DFT results

With PBEsol+DMFT, we obtain for the Cr-Co compound CrCo₃ (I4/mmm) ((001) biaxial strain, ε = +0.5%) a theoretical band gap of 0.00 eV.
Calculations on Pb2SnCdTe4 (R-3m) with evGW0@r2SCAN yield a theoretical band gap of 0.37 eV.
Calculations on Rb₂CaZn₂S₄ (rubidium calcium zinc sulfide) (C2/m) with revM11 yield a theoretical band gap of 8.36 eV.
Calculations on the Ga-Al-Bi compound GaAl₂Bi₃ (P3m1) with rSCAN yield a theoretical band gap of 0.00 eV.
Calculations on CuSbF₆ (Fm3̄m) with LDA yield a theoretical band gap of 0.00 eV.
Calculations on Ca₄TeSF₄ (Cmmm) (uniaxial strain ε = +2.4% along [010]) with GLLB-SC yield a theoretical band gap of 4.46 eV.
Calculations on C₇H₃F₂As (P2₁/m) with TASK yield a theoretical band gap of 2.89 eV.
Calculations on Al₂Ta₂O₂BrCl₇ (P1) (at the lattice parameters of Ta₂Ga₂O₂BrCl₇) with HSE06 yield a theoretical band gap of 0.00 eV.
Calculations on the Co-Pt-Cu compound Co₂Pt₂Cu₃ (C2/m) ((001) biaxial strain, ε = +1.5%) with PBEsol+DMFT yield a theoretical band gap of 0.00 eV.
With HSE06, we obtain for MgHg2Be2Te5 (R3m) a theoretical band gap of 1.36 eV.
Calculations on C2Br3N (Cmc21) (at 3 GPa) with r2SCAN yield a theoretical band gap of 2.77 eV.
With HSE06, we obtain for CoPSe (P2₁3) a theoretical band gap of 1.68 eV.
With r2SCAN, we obtain for Cd₃Mg₂Te₅ (cadmium magnesium telluride) (R3m) (+2.4% (0001) biaxial strain, out-of-plane dimension fixed) a theoretical band gap of 1.46 eV. In the lab, Cd0.6Mg0.4Te (alloy, F-43m) shows a band gap of 2.35 eV (film, 5 K).
With r2SCAN+D3(BJ), we obtain for InSbSeTe₂ (R3̄m) (R3̄m-type order, 33% pairs of dissimilar atoms) a theoretical band gap of 0.45 eV.
Calculations on ZnSe (R3m) (+1% biaxial strain in the (0001) plane) with HSE06 yield a theoretical band gap of 2.28 eV. In the lab, unstrained ZnSe (zincblende, F-43m) shows a band gap of 2.67 eV.
With AM05, we obtain for RbPbBr₃ (rubidium lead bromide) (Pnma) a theoretical band gap of 2.79 eV.